Calculated properties

According to hybrid DFT (HSE06), the (101) surface of FrCdP in P4/nmm (8.0 Å film) has a theoretical smallest direct gap of 0.694 eV.
At the HSE12s level, LaZrSbO6 in P312 shows a theoretical smallest direct gap of 5.447 eV.
According to hybrid DFT (HSE06), a (010)-oriented surface of Ga2NP in Cm (7.0 Å slab) has a theoretical smallest direct gap of 1.570 eV.
At the HSE06+D3 level, ZrSn2Se6 in R-3 shows a theoretical smallest direct gap of 1.202 eV.
According to PBEsol+D3, a (010)-oriented surface of BaCF in C2/m (4.3 Å slab) has a theoretical smallest direct gap of 3.344 eV.
At the hybrid DFT (HSE06) level, a (001)-oriented surface of CaO2 (calcium peroxide) in Immm (6.8 Å slab) shows a theoretical smallest direct gap of 3.957 eV.
At the PBEsol+D3(BJ) level, Ga6Te2Se3S in Cm shows a theoretical smallest direct gap of 1.173 eV.
At the hybrid DFT (HSE06) level, a (10-11)-oriented surface of BaCaBiBr in R-3m (9.0 Å slab) shows a theoretical smallest direct gap of 2.137 eV.
At the HSE03 level, HfPt2S3Se3 in Cm shows a theoretical smallest direct gap of 1.491 eV.
According to DFT-PBEsol, a (010)-oriented surface of LiCdInSe3 in Cm (8.4 Å slab) has a theoretical smallest direct gap of 1.767 eV.
According to N12-SX, a (11-20)-oriented surface of Cd2Zn2S3Te in R3m (10.1 Å slab) has a theoretical smallest direct gap of 2.206 eV.
At the HISS+SOC level, cubic barium calcium tungstate shows a theoretical smallest direct gap of 5.067 eV. As measured, Ba2CaWO6 (I4/m) has an optical gap of 3.6 eV (at room temperature, from the onset of optical absorption).
According to hybrid DFT (HSE06), the (11-20) surface of BiGaTeO6 in P312 (5.2 Å film) has a theoretical smallest direct gap of 3.822 eV. In experiments on bulk BiGaTeO6 (P312), the band gap is 3.49 eV (298 K, UV-vis diffuse reflectance).
According to hybrid DFT (HSE06), a (010)-oriented surface of Pb3CdSeTe3 in Amm2 (13.2 Å slab) (remark: doubtful: the cell's symmetry or starting geometry may have kept it from a lower structure) has a theoretical smallest direct gap of 0.845 eV.
At the mBEEF level, Pb3SeTe2 in C2/c shows a theoretical smallest direct gap of 0.875 eV.
According to r2SCAN+D3(BJ)-ATM, Zn4SSe3 in P3m1 has a theoretical smallest direct gap of 2.014 eV.